First-principles data

Crystal	Symmetry	System	expt.	Method	Remark	Result
Mo2SSe3	-	two-dimensional crystal, +1.5% biaxial strain in its plane	-	PBE	-	hole effective mass (harmonic mean over directions) 2.901 mₑ
LuCrO3	R-3	on the lattice of LaCrO3	-	HSE06	-	calculated band gap 3.49 eV
orthorhombic CsAuCuCl3	No. 40	-	-	HSE06+D3(BJ)	-	calculated minimum direct band gap 2.400 eV
orthorhombic K4ZnP2	No. 20	+4.5% biaxial strain in the (001) plane	-	LDA	doubtful	hole effective mass (harmonic mean over directions) 1.426 mₑ
cubic Sc6MgCdC2	No. 225	-1.5% biaxial strain in the (001) plane	-	PBE	-	atomic volume 19.0 Å³/atom
NiGe	Pm-3m	-	NiGe (Pnma): volume 13.40 Å³/atom (diffraction)	LDA	-	atomic volume 12.2 Å³/atom
trigonal W3NbS7Se	No. 156	-	-	LDA	doubtful: it includes the strain energy of another functional's geometry	formation enthalpy -1.02 eV per atom
MnFePtCo5	Pmmm	-	-	SevenNet-0 (machine-learned potential)	-	bulk modulus 163 GPa
gallium selenide	-	two-dimensional crystal, on the lattice of GaTe	-	HSE03	-	calculated minimum direct band gap 1.137 eV
Nb3Se4	-	two-dimensional crystal	-	PBEsol	-	calculated band gap 0.00 eV
monoclinic SnSiGe2	No. 6	-	-	PW91	-	density of states within about 0.4 eV of the Fermi energy 0.061 states/eV per atom
molybdenum ditelluride	-	two-dimensional crystal	-	PBE0@PBE	-	EA 3.02 eV
Na3LiCrO4	P-1	-	-	r²SCAN	-	magnetic moment per atom 0.22 μ_B/atom
trigonal Ti2TaWCo8	No. 156	-	-	LDA	-	calculated band gap 0.00 eV
orthorhombic Li2ScMnF7	No. 74	-	-	PBE+U	-	atomic volume 13.6 Å³/atom
Fe4CoPtNi2	P4/mmm	-	-	EAM (force field)	-	bulk modulus 156 GPa